At the LDA level, TaCo intermetallic (Pm-3m, No. 221) (biaxially strained by -3% in the (001) plane) (remark: not the ground state; doubtful) shows a volume of 13.6 Å³/atom.
According to PBEsol, iron silicide (Fe<sub>2</sub>Si) (P4/mmm, No. 123) (NSP calculation) has a volume of 10.2 Å³/atom.
According to r2SCAN, ZnIn2GeO6 (P4/mmm) has a volume of 10.9 Å³/atom.
At the r2SCAN level, PtF2 (Pa-3) shows a volume of 13.0 Å³/atom.
According to PET-OMat-S (machine-learned potential), Mn<sub>2</sub>Li<sub>5</sub>Ga intermetallic (Pbam, No. 55) has a volume of 16.2 Å³/atom.
At the MACE-MPA-0 (machine-learned potential) level, iron aluminum silicide (Fe<sub>4</sub>AlSi<sub>3</sub>) (P4/mmm, No. 123) (biaxially strained by -0.8% in the (100) plane) shows a volume of 10.4 Å³/atom.
According to BEEF-vdW, TiMo<sub>3</sub> intermetallic (Fm-3m, No. 225) (biaxially strained by +3% in the (111) plane) has a volume of 16.3 Å³/atom.
At the non-SCC DFTB (tight binding) level, coesite (SiO2) (C2/c) shows a volume of 11.0 Å³/atom. Experiment gives SiO2 (C2/c) a volume of 11.38 Å³/atom (diffraction).
At the MACE-MPA-0 (machine-learned potential) level, Co<sub>4</sub>Cu intermetallic (I4/m, No. 87) shows a volume of 11.1 Å³/atom.
According to r2SCAN, LuInSc<sub>2</sub>Tl<sub>4</sub>Se<sub>8</sub> (C2/m, No. 12) (at 1 GPa) has a volume of 26.5 Å³/atom.
According to PBEsol, SnSi<sub>4</sub>CGe<sub>4</sub> (I-4m2, No. 119) has a volume of 19.8 Å³/atom.
At the PET-OMAD-S (machine-learned potential) level, CdHg3Zn4Se8 (P3m1) shows a volume of 25.4 Å³/atom.
According to SevenNet-l3i5 (machine-learned potential), LuScCu<sub>2</sub>O<sub>2</sub>Se<sub>2</sub> (P4mm, No. 99) (at 20 GPa) has a volume of 13.4 Å³/atom.
At the r2SCAN level, hafnium tin titanium sulfide (HfSn<sub>2</sub>TiS<sub>8</sub>) (C2/m, No. 12) (biaxially strained by +2.4% in the (001) plane) shows a volume of 23.6 Å³/atom.
At the PBEsol level, Y5Ti3N8 (R-3m) (-1.6% uniaxial strain along [1-100]) shows a volume of 12.0 Å³/atom.
At the rVV10 level, ScB<sub>2</sub>N<sub>3</sub> (P6<sub>3</sub>/m, No. 176) shows a volume of 10.4 Å³/atom.